Computed values

IrLi$_{2}$O$_{6}$Os (R$\bar{3}$) by PBE => ΔH$_{f}$ -1.27 eV per atom
Ba$_{2}$CuHgO$_{4}$ (P4/mmm), +3% biaxial strain in the (001) plane by r2SCAN => theoretical VBM–CBM gap 0.00 eV
Ag$_{3}$Au$_{2}$InSn$_{2}$ (Pm), -2.4% uniaxial strain along [001], other dimensions held by r2SCAN => average nearest-neighbor distance ⟨d$_{NN}$⟩ 2.820 Å, shortest Ag–neighbor distance in the first coordination shell 2.811 Å, maximum first-shell Ag–neighbour separation r$_{max}$ 3.245 Å
Cu$_{3}$Ni (C2/m) by MACE-MPA-0 (machine-learned potential) => mean atomic volume 11.7 Å³ per atom
Ge3N4 (I-43d) by HSE06@PBE => theoretical VBM–CBM gap 3.32 eV
Hg$_{2}$MgTe$_{3}$ (P3m1) by PBEsol => ΔH$_{f}$ -0.36 eV per atom
Ca2FeSbO6 (P21/m) by PBE+U => mean atomic volume 12.1 Å³ per atom
Li$_{2}$O$_{2}$Pd (Immm), +3% biaxial strain in the (100) plane, other dimensions held by RPBE (remark: without LO-TO splitting) => top zone-centre optical mode 508 cm-1
L12 MgAg3 (Pm-3m), +0.5% biaxial strain in the (001) plane by PBEsol => theoretical VBM–CBM gap 0.00 eV
CaO$_{3}$Zr (Cm), -1.6% biaxial strain in the (010) plane by PBE => E(ε) − E(0) 3.456 meV atom⁻¹, average in-plane normal stress (+ tensile, − compressive) -2.439 GPa
Ru8GeSi7 (R3), on the lattice of Co8GeSi7 by PBEsol => average nearest-neighbor distance ⟨d$_{NN}$⟩ 2.288 Å, average distance from the Ru site to its 13 nearest neighbors 2.523 Å
Ge$_{3}$O$_{8}$Sn (Immm), -1.2% uniaxial strain along [010] by rigid-ion Morse (force field) => mean atomic volume 10.0 Å³ per atom
ZrTiO4 (Cm), -2.4% biaxial strain in the (010) plane by PBEsol => a 12.38 Å, unit-cell edge length b 3.931 Å, lattice parameter c 6.621 Å, density ρ 4.371 g/cm^3, average nearest-neighbor distance ⟨d$_{NN}$⟩ 1.895 Å, shortest Ti–neighbor distance in the first coordination shell 1.756 Å; vs expt.: unstrained ZrTiO4 (orthorhombic, Pbcn): density = 5.06 g/cm³
GaN$_{2}$Sc (Cm) by HSE06 => theoretical minimum direct band gap 3.283 eV
AlAuSeTe (R3m) by SevenNet-0 (machine-learned potential) => modulus of rigidity (Hill average) 9.85 GPa, VRH-averaged elastic modulus E 27.55 GPa, elastic stiffness coefficient c$_{11}$ 81.53 GPa, elastic stiffness coefficient c$_{12}$ 57.84 GPa, elastic stiffness coefficient c$_{13}$ 27.45 GPa, elastic stiffness coefficient c$_{33}$ 48.78 GPa
Ta2O5 (Pmmn), +3% uniaxial strain along [001] by PBEsol => mean atomic volume 14.1 Å³ per atom; vs expt.: unstrained Ta2O5 (Pmmm): volume = 12.73 Å³/atom (diffraction)